At the B3LYP level, Fe₅Y₃O₁₂ [Ia-3d] shows a high-frequency relative permittivity of 4.86. Experimentally, it has an electronic permittivity of 4.84 (garnet). At the revPBE+D3 level, monoclinic LaPO₄ shows a high-frequency relative permittivity of 3.56. At the HSE06 hybrid DFT level, zinc-blende GaP [F-43m] shows a high-frequency relative permittivity of 8.92. In experiments on GaP (F-43m), the electronic permittivity is 9.04 (zincblende). At the DFT-LDA level, ZnBa₃Sb₂O₉ [P6₃/mmc] shows a high-frequency relative permittivity of 4.41. At the HSE06 hybrid DFT level, phenakite-type MoLi₂O₄ shows a high-frequency relative permittivity of 2.66. At the PBE0 level, AlNdO₃ [R-3c] shows a high-frequency relative permittivity of 4.05. According to r2SCAN with independent particles and HSE06's gap, tetragonal WPbO₄ (on the r2SCAN structure) has a high-frequency relative permittivity of 4.69. Experiment gives it an electronic permittivity of 4.3 (single crystal, in the basal plane, 293 K, infrared reflectivity oscillator fit). At the HSE06 hybrid DFT level, perovskite FeErO₃ shows a high-frequency relative permittivity of 4.95. At the HSEsol level, CuDy₂BaO₅ [Pnma] shows a high-frequency relative permittivity of 4.29. At the revPBE+D3 level, monoclinic WZnO₄ shows a high-frequency relative permittivity of 5.23. According to HSE06 hybrid DFT, perovskite ZnKF₃ [Pm-3m] has a high-frequency relative permittivity of 2.18. As measured, it has an electronic permittivity of 2.17 (single crystal, infrared reflectivity at room temperature). According to RPBE, trirutile-type Ta₂NiO₆ has a high-frequency relative permittivity of 6.38. At the r2SCAN meta-GGA level, dolomite CaMg(CO3)2 [R-3] (on the r2SCAN+D4 structure) shows a high-frequency relative permittivity of 2.66. According to PBE+D3, WNiO₄ [P2/c] has a high-frequency relative permittivity of 8.64. At the r2SCAN with independent particles and HSE06's gap level, scheelite-type MoCaO₄ (on the r2SCAN structure) shows a high-frequency relative permittivity of 4.23. According to r2SCAN+D3, cadmoselite (CdSe) has a high-frequency relative permittivity of 6.36. In the lab, CdSe (P63mc) shows an electronic permittivity of 6.1.